Simulation summary

With r²SCAN shifted to the HSE06 gap, we obtain for PbTiSiO5 (C2/c) a long-wavelength limit of the optical refractive index n∞ of 2.18, an electronic contribution to the dielectric constant of 4.75, a RI at 589 nm of 2.27, a birefringence in the long-wavelength limit of 0.134, a double refraction for 589 nm light of 0.161 and an Abbe's number of 17.
Calculations on Cl6NaTl3V (R-3m) with r²SCAN+U+rVV10 shifted to the HSE06 gap yield a long-wavelength limit of the optical refractive index n∞ of 1.89, an electronic contribution to the dielectric constant of 3.57, a RI at 589 nm of 1.94, a birefringence in the long-wavelength limit of 0.059, a double refraction for 589 nm light of 0.073 and a photon energy at which the direct absorption coefficient reaches 1 μm⁻¹ of 3.24 eV.
With r²SCAN+rVV10 shifted to the HSE06 gap, we obtain for ordered Cs0.75K0.25Br (Cmmm) a long-wavelength limit of the optical refractive index n∞ of 1.62, an electronic contribution to the dielectric constant of 2.62, a RI at 589 nm of 1.64, a birefringence in the long-wavelength limit of 0.001, a double refraction for 589 nm light of 0.002 and an Abbe's number of 38.
With r²SCAN+rVV10 shifted to the HSE06 gap, we obtain for Cl6CuKZr (P-31c) a long-wavelength limit of the optical refractive index n∞ of 1.83, an electronic contribution to the dielectric constant of 3.34, a RI at 589 nm of 1.93, a birefringence in the long-wavelength limit of 0.102, a double refraction for 589 nm light of 0.200 and a photon energy at which the direct absorption coefficient reaches 1 μm⁻¹ of 2.64 eV.
With r²SCAN+rVV10 shifted to the HSE06 gap, we obtain for PaPbRbS4 (Imma) a long-wavelength limit of the optical refractive index n∞ of 2.42, an electronic contribution to the dielectric constant of 5.85, a RI at 589 nm of 2.62, a birefringence in the long-wavelength limit of 0.056, a double refraction for 589 nm light of 0.058 and a photon energy at which the direct absorption coefficient reaches 1 μm⁻¹ of 2.70 eV.
With r²SCAN+rVV10 shifted to the HSE06 gap, we obtain for AgNbO7Se2 (Cmcm) a long-wavelength limit of the optical refractive index n∞ of 2.13, an electronic contribution to the dielectric constant of 4.53, a RI at 589 nm of 2.20, a birefringence in the long-wavelength limit of 0.228, a double refraction for 589 nm light of 0.257 and an Abbe's number of 19.
Calculations on C14H14IN3O3S (P-1) with r²SCAN+rVV10 shifted to the HSE06 gap yield a long-wavelength limit of the optical refractive index n∞ of 1.83, an electronic contribution to the dielectric constant of 3.35, a RI at 589 nm of 1.89, a birefringence in the long-wavelength limit of 0.388, a double refraction for 589 nm light of 0.451 and an Abbe's number of 20.
With r²SCAN+rVV10 shifted to the HSE06 gap, we obtain for Cs3Rb2Br5 (C2/m) a long-wavelength limit of the optical refractive index n∞ of 1.62, an electronic contribution to the dielectric constant of 2.61, a RI at 589 nm of 1.64, a birefringence in the long-wavelength limit of 0.001, a double refraction for 589 nm light of 0.001 and an Abbe's number of 38.
With r²SCAN+rVV10 shifted to the HSE06 gap, we obtain for CsBe2SbBr8 (R-3) a long-wavelength limit of the optical refractive index n∞ of 2.08, an electronic contribution to the dielectric constant of 4.34, a RI at 589 nm of 2.20, a birefringence in the long-wavelength limit of 0.021, a double refraction for 589 nm light of 0.030 and an Abbe's number of 11.
Experiment gives Ni(OH)2 (P-3m1) a refractive index of 1.759 (at 589 nm, in the basal plane, immersion). With r²SCAN+U+rVV10 shifted to the HSE06 gap, we obtain for Ni(OH)2 (P-3m1) a long-wavelength limit of the optical refractive index n∞ of 1.76, an electronic contribution to the dielectric constant of 3.08, a RI at 589 nm of 1.78, a birefringence in the long-wavelength limit of 0.003, a double refraction for 589 nm light of 0.009 and an Abbe's number of 49.
Calculations on AlO4SmSr (I4mm) with r²SCAN shifted to the HSE06 gap yield a long-wavelength limit of the optical refractive index n∞ of 1.92, an electronic contribution to the dielectric constant of 3.70, a RI at 589 nm of 1.95, a birefringence in the long-wavelength limit of 0.032, a double refraction for 589 nm light of 0.033 and an Abbe's number of 48.
Calculations on C2H6ClN3OS (P21/c) with r²SCAN+rVV10 shifted to the HSE06 gap yield a long-wavelength limit of the optical refractive index n∞ of 1.76, an electronic contribution to the dielectric constant of 3.10, a RI at 589 nm of 1.79, a birefringence in the long-wavelength limit of 0.137, a double refraction for 589 nm light of 0.148 and an Abbe's number of 31.